DFT results

| Formula | Symmetry | Functional | Result | experimental value |
|---|---|---|---|---|
| Na2Bi(AsO4)(CO3) | P21/m | HSE | theoretical lowest direct bandgap 4.97 eV; theoretical fundamental gap including spin–orbit effects 4.28 eV; theoretical minimum vertical band gap in the presence of SOC 4.32 eV | - |
| ZnCa₂N₂ | I4/mmm | GW (G₀W₀@r2SCAN) | theoretical lowest direct bandgap 2.30 eV; quasi-particle pole strength at the valence band top 0.73; spectral weight of the quasiparticle peak at the CBM 0.79; theoretical fundamental gap including spin–orbit effects 1.88 eV; theoretical minimum vertical band gap in the presence of SOC 2.28 eV | smallest direct gap = 1.9 eV (crystalline ZnCa2N2, powder), band gap = 1.6 eV (crystalline ZnCa2N2, powder) |
| manganese pyrovanadate | P2₁/c | HSE | theoretical lowest direct bandgap 2.69 eV | Mn2V2O7 (phase not stated): smallest direct gap = 1.75 eV (film, optical, Tauc plot) |
| BaSr2PbBr8 | Pmmm | HSE | theoretical lowest direct bandgap 4.66 eV; theoretical fundamental gap including spin–orbit effects 3.76 eV; theoretical minimum vertical band gap in the presence of SOC 3.85 eV | - |
| C₅H₁₁ClN₄O | P2₁ | HSE | theoretical lowest direct bandgap 5.40 eV; theoretical fundamental gap including spin–orbit effects 5.32 eV | - |
| MoO(P2O7) | Pnma | HSE | theoretical lowest direct bandgap 2.26 eV; theoretical fundamental gap including spin–orbit effects 2.26 eV | - |
| Cu₂Ge₃O₈ | C2/m | HSE | theoretical lowest direct bandgap 3.76 eV | - |
| potassium tellurate | Fddd | HSE | theoretical lowest direct bandgap 4.77 eV; theoretical fundamental gap including spin–orbit effects 4.71 eV; theoretical minimum vertical band gap in the presence of SOC 4.78 eV | - |
| Ga₂Cs₄Se₅ | P-1 | HSE | theoretical lowest direct bandgap 3.25 eV; theoretical fundamental gap including spin–orbit effects 3.22 eV | - |
| Pu₂CaB₁₀O₁₉ | C2 | HSE | theoretical lowest direct bandgap 3.63 eV | - |
| K₄FrBr₅ | Immm | HSE | theoretical lowest direct bandgap 5.28 eV; theoretical fundamental gap including spin–orbit effects 5.05 eV; theoretical minimum vertical band gap in the presence of SOC 5.11 eV | - |
| Al₂GaAs₃ | Cc | GW (G₀W₀@r2SCAN) | theoretical lowest direct bandgap 2.61 eV; quasi-particle pole strength at the valence band top 0.78; spectral weight of the quasiparticle peak at the CBM 0.80; theoretical fundamental gap including spin–orbit effects 2.30 eV; theoretical minimum vertical band gap in the presence of SOC 2.51 eV | - |
| arsenopyrite-type FeSbS | - | HSE | theoretical lowest direct bandgap 1.67 eV; theoretical fundamental gap including spin–orbit effects 1.29 eV; theoretical minimum vertical band gap in the presence of SOC 1.63 eV | - |
| UGa₂KCl₈ | P2/m | HSE | theoretical lowest direct bandgap 1.58 eV | - |
| CdSrRbBr₅ | C2/c | HSE | theoretical lowest direct bandgap 4.60 eV; theoretical fundamental gap including spin–orbit effects 4.48 eV; theoretical minimum vertical band gap in the presence of SOC 4.48 eV | - |
| layered perovskite calcium pyroniobate | P2₁ | GW (G₀W₀@r2SCAN) | theoretical lowest direct bandgap 5.10 eV; quasi-particle pole strength at the valence band top 0.75; spectral weight of the quasiparticle peak at the CBM 0.79; theoretical fundamental gap including spin–orbit effects 5.10 eV; theoretical minimum vertical band gap in the presence of SOC 5.10 eV | Ca2Nb2O7 (phase not stated): band gap = 4.3 eV (powder) |
| PbLi₂TeO₆ | Pnn2 | HSE | theoretical lowest direct bandgap 3.11 eV; theoretical fundamental gap including spin–orbit effects 3.10 eV; theoretical minimum vertical band gap in the presence of SOC 3.13 eV | - |
| Cs3GdV2O8 | P-3m1 | HSE | theoretical lowest direct bandgap 5.02 eV | - |
| Y₃AsTe₃ | P6₃/m | HSE | theoretical lowest direct bandgap 0.57 eV; theoretical fundamental gap including spin–orbit effects 0.43 eV; theoretical minimum vertical band gap in the presence of SOC 0.43 eV | - |
| TiHfCaSrO₆ | F-43m | HSE | theoretical lowest direct bandgap 4.14 eV; theoretical fundamental gap including spin–orbit effects 4.11 eV; theoretical minimum vertical band gap in the presence of SOC 4.11 eV | - |
| LaCrO3 | R-3c | HSE | theoretical lowest direct bandgap 4.49 eV | LaCrO3 (orthorhombic, Pnma): optical gap = 3.4 eV (optical measurement) |
| rubidium hexafluoroplumbate | P-3m1 | r²SCAN | theoretical lowest direct bandgap 4.41 eV; theoretical fundamental gap including spin–orbit effects 4.39 eV | - |
| C8H11N3O3S | P-1 | HSE | theoretical lowest direct bandgap 4.76 eV; theoretical fundamental gap including spin–orbit effects 4.72 eV | - |
| scheelite-type lead tungstate | I4₁/a | HSE | theoretical lowest direct bandgap 4.55 eV; theoretical fundamental gap including spin–orbit effects 4.17 eV; theoretical minimum vertical band gap in the presence of SOC 4.29 eV | optical gap = 4.3 eV (exciton peak from polarized reflectivity), band gap = 3.9 eV (scheelite) |